Na2TaNbO6 in P4/mmm / revPBE / V/N 13 Å3/atom
Sn6MgZnO8 in P1 / MACE-MPA-0 (machine-learned potential) / V/N 19 Å3/atom
ScAu2 in I4/mmm / PBEsol / V/N 18 Å3/atom
Mg1 S8 Y4 Zn1 in F-43m / PBEsol / V/N 23 Å3/atom
Hg1 Te2 Zn1 in Cm / PBEsol / V/N 31 Å3/atom
Ga4SbAs2P in P-42m / r2SCAN / V/N 24 Å3/atom
Ge1 Hf1 Si3 Ti3 in Pm / PBE / V/N 16 Å3/atom
Br1 Cr1 S1 in Pmmn / rev-vdW-DF2 / V/N 22 Å3/atom
As1 Ga1 In1 P1 in Pmm2 / PET-MAD-S 1.6+D3(BJ) (machine-learned potential) / V/N 24 Å3/atom
Hf1 Te5 in Cmcm / PBE+D3(BJ) / V/N 32 Å3/atom [expt.: volume 32.95 Å³/atom (diffraction)]
rock-salt PbTe in Fm-3m / PBEsol / V/N 33 Å3/atom [expt.: volume 33.61 Å³/atom (298 K, diffraction)]
Se4 Sn1 Ti1 in P2/m / PBE+D3(BJ) / V/N 23 Å3/atom
zinc-blende GaN in F-43m / PBEsol / V/N 11 Å3/atom [expt.: GaN (P63mc): volume 11.52 Å³/atom (diffraction)]
Ge2 Pb1 Si1 in R3m / PET-OMAD-S (machine-learned potential) / V/N 26 Å3/atom
Ge2 Pb1 Pd4 Sn1 in Cc / PBE / V/N 19 Å3/atom
S1 Sb1 Sc1 Te2 in R3m / optB88-vdW / V/N 29 Å3/atom
Na12Au2CuAgO8 in Amm2 / PBE / V/N 18 Å3/atom
Br4 Co1 Ni1 in C2/m / LDA / V/N 21 Å3/atom
HfW3O8 in P1 / PBE / V/N 11 Å3/atom
B1 P1 S4 in I-4 / LDA / V/N 18 Å3/atom [expt.: B1 P1 S4 (I222): volume 22.15 Å³/atom (diffraction)]
Al2 As1 Ga2 P3 in Fmm2 / GFN1-xTB (tight binding) / V/N 22 Å3/atom
Cl3 I1 Li4 in Pm-3m / PET-OMAD-S (machine-learned potential) / V/N 19 Å3/atom
As2 Fe1 K1 Mn1 in Cmme / PBEsol / V/N 19 Å3/atom
zircon LuVO₄ / r2SCAN / V/N 13 Å3/atom [expt.: volume 12.80 Å³/atom (298 K, diffraction)]
Y3Ni2PdAl3 in P-6 / MACE-MPA-0 (machine-learned potential) / V/N 19 Å3/atom
Cd5STe4 in R3m / PET-MAD-S 1.6 (machine-learned potential) / V/N 33 Å3/atom
BiSbSe3 in C2/m / PBE+D3(BJ) / V/N 27 Å3/atom
Hf1 Se4 Sn1 in Imma / PET-OMAD-S (machine-learned potential) / V/N 26 Å3/atom
3R-MoSe₂ in R3m / PBE+D3(BJ) / V/N 20 Å3/atom
Ba2 O6 Sn1 Ti1 in Fm-3m / PBE / V/N 14 Å3/atom
Hf1 O4 Sn1 in Pmma / PBE / V/N 30 Å3/atom
In2 S1 Se1 in Pmn2₁ / PBE / V/N 27 Å3/atom